How well do first-principles methods describe Li2BaP2O7 (C2/c)?

Volume. Calculations give 12.42 Å³/atom with DFT (r2SCAN). In the lab it is 12.45 Å³/atom (diffraction) and 12.82 Å³/atom (293 K, diffraction).